Simulation summary

tetragonal ReCs2F2I4 (No. 139); BEEF-vdW (remark: doubtful); hole mass (harmonic mean over directions): 3.842 m_e
cubic Bi4Au3La3 (No. 220); r²SCAN; volume: 28 Å³/atom
tetragonal VTaTi2N2 (No. 99); MS1; energy of formation: -1.2 eV/atom
orthorhombic Cr5Mn (No. 65); SevenNet-l3i5 (machine-learned potential); lowest optical phonon at the zone centre (negative if imaginary): 114.0 cm⁻¹
rhombohedral Bi2PdSrO6 (No. 146); PBEsol (remark: doubtful: the cell is unstable against strain in DFT); shear modulus (Hill average): 13.55 GPa; Young's modulus (Hill average): 38.97 GPa; elastic constant C11: 152.9 GPa; elastic constant C12: 135.0 GPa; elastic constant C13: 78.47 GPa; elastic constant C33: 107.8 GPa
tetragonal Sn5Si3 (No. 115); GFN1-xTB (tight binding); lowest optical phonon at the zone centre (negative if imaginary): 16.66 cm⁻¹
cubic Co4ZnMgS8 (No. 216); PBEsol; volume: 16 Å³/atom
8H-SiC; GFN1-xTB (tight binding); volume: 11 Å³/atom; vs measured: volume 10.34 Å³/atom (8-layer polytype, diffraction)
EuZn (Pnma), on the lattice of EuAg; PBEsol; mean distance to the nearest neighbour: 2.920 Å; mean distance from the Zn site to its 9 nearest neighbours: 3.108 Å
RbMnCl3 (P4/mbm), spins parallel; LDA+U; theoretical band gap: 2.5 eV
tetragonal AlBa2O3Br (No. 129); MACE-MPA-0 (machine-learned potential); energy of formation: -2.7 eV/atom
hexagonal Mo3Se4Te2 (No. 187); HSE06+D3(BJ); theoretical band gap: 0.9 eV